First-principles data

We ran HSE06 hybrid DFT on CaSb2O6 in P4/mmm and found that its volumetric mass density is 5.357 g/cm³, its mean NN distance is 2.015 Å, its unit-cell parameter a is 3.881 Å, its lattice parameter c is 7.813 Å and its average distance from the Sb site to its 6 nearest neighbors is 1.959 Å.
We ran DFT (PBEsol) on NaMgSb in P4/nmm, No. 129 (under uniaxial strain of -1% in the [110] direction) and found that its mean atomic volume is 26.9 Å^3/atom. As measured, unstrained NaMgSb (P4/nmm) has a volume of 27.57 Å³/atom (diffraction).
When gamma-titanium aluminide (under uniaxial strain of -0.5% in the [001] direction) is calculated with r2SCAN meta-GGA, the unit-cell parameter a is 2.816 Å, the lattice parameter c is 4.042 Å, the volumetric mass density is 3.878 g/cm³, the mean NN distance is 2.816 Å, the distance from aluminum to the closest atom in its first coordination shell is 2.816 Å and the maximum first-shell bond length around aluminum is 2.837 Å. As measured, TiAl (tetragonal P4/mmm) has a = 2.831, c = 4.067 Å (phase in multiphase Ta-doped Ti-Al alloy, XRD Rietveld refinement). As measured, unstrained TiAl (γ, tetragonal, P4/mmm) has a density of 3.84 g/cm³.
When PbCd2SeTe2 in P3m1, No. 156 (P = 2 GPa) is calculated with r²SCAN+SOC, the electron band mass is 1.02 m₀.
When Hf3Ru3GeSi2 in P-62m, No. 189 is calculated with DFT (PBEsol), the mean atomic volume is 15.6 Å^3/atom.
When TaNb3P4 in P21/m, No. 11 (P = 3 GPa) is calculated with r²SCAN+rVV10, the mean atomic volume is 16.2 Å^3/atom.
When BaPd2Sb2 in I4/mmm is calculated with r2SCAN meta-GGA, the unit-cell parameter a is 4.739 Å, the lattice parameter c is 11.13 Å, the volumetric mass density is 7.890 g/cm³ and the mean NN distance is 2.883 Å. Experimentally, it has a = 4.725, c = 10.772 Å (ThCr2Si2 type).
We ran DFT (PBEsol) on Ti3Co2PdSi3 in Amm2 and found that its E_form is -0.86 eV per atom.